Calculated properties

compound & symmetry & system & method & remark & result & lab value \\
\hline
Sc3InN4 & C2/m & - & GGA-PBEsol & - & volume per atom 11.5 Å³ per atom & - \\
LuAlO3 & R3c & - & GGA-PBEsol & - & lowest q = 0 optical phonon frequency ν$_{opt}$ (minus sign if imaginary) 104.3 cm-1; average ε$_∞$ 4.183; static refractive index n(0) averaged over directions 2.045; birefringence n$_∥$ − n$_⊥$ relative to the optic axis -0.041 & LuAlO3 (Pnma): refractive index 1.94 (single crystal, at 365 nm, Ce-activated) \\
tetragonal MnCaO$_3$ & - & - & PBEsol+U & - & max. atomic spin moment m$_s$ 2.705 μ_B & MnCaO3 (Pnma): ordered moment 2.6 μB (for Mn) \\
VBr$_3$ & - & 2D sheet, in-plane strain: +0.5%, biaxial & GGA-PBEsol & - & magnetic moment 0.50 Bohr magnetons per atom & - \\
Zr$_2$TaN$_3$ & I4/mmm, No. 139 & [100] axis strained uniaxially by +1.5% & r²SCAN & - & volume per atom 11.6 Å³ per atom & - \\
LuInGa2O6 & P-3m1 & - & GGA-PBEsol & - & elastic modulus C$_{33}$ 267.3 GPa; elastic modulus C$_{44}$ 100.2 GPa; ν$_{VRH}$ 0.315; polycrystalline longitudinal sound velocity 6.240 km/s; v$_t$ (polycrystal) 3.244 km/s; Debye temperature from elastic constants 476.8 K & - \\
PtSn$_2$HfSe$_8$ & C2/m, No. 12 & - & r²SCAN & - & avg. NN distance at the Hf site (6 neighbors) 2.686 Å & - \\
ordered W$_{0.75}$Mo$_{0.25}$SSe & Pmm2, No. 25 & (010) biaxial strain, ε$_∥$ = +2%, ε$_⊥$ = 0 & PBE+D3(BJ) & - & computed VBM–CBM gap 0.52 eV & - \\
2H-WS$_2$ & - & biaxially strained by +3% in the (0001) plane & optB88-vdW & - & m$_h$* (harmonic average over directions) 0.589 m₀; strain-induced change in total energy 28.63 meV/atom; mean in-plane stress (negative in compression) 7.927 GPa & WS2 (single layer, P63/mmc): hole mass 0.39 m_e (monolayer, film, 300 K, parabolic fit of ARPES bands) \\
TiSi & Cmmm, No. 65 & (010) biaxial strain, ε$_∥$ = +1%, ε$_⊥$ = 0 & GGA-PBEsol & without LO-TO splitting & highest Γ-point phonon frequency 349 cm-1 & - \\
CsPbBr2I & P4/mmm & +1.6% uniaxial strain along [110], other dimensions held & GGA-PBEsol & - & lowest q = 0 optical phonon frequency ν$_{opt}$ (minus sign if imaginary) -28.76 cm-1 & - \\
Ge7C & Pmn21 & - & PET-OMAD-S (machine-learned potential) & - & ΔE$_f$ 0.30 eV atom⁻¹ & - \\
AlMn$_3$C & Pm$\bar{3}$m, No. 221 & [110] axis strained uniaxially by -2.4% & GGA-PBE & - & volume per atom 10.9 Å³ per atom & - \\
VTaS$_5$ & Pm, No. 6 & - & GGA-PBE & - & volume per atom 22.2 Å³ per atom & - \\
ordered Zr$_{0.5}$Hf$_{0.5}$S$_2$ & R$\bar{3}$m, No. 166 & - & AM05 & - & computed VBM–CBM gap 0.00 eV & - \\
wurtzite ZnO & P63mc & - & GGA-PBE & - & volume per atom 12.3 Å³ per atom & volume 11.90 Å³/atom (293 K, diffraction) \\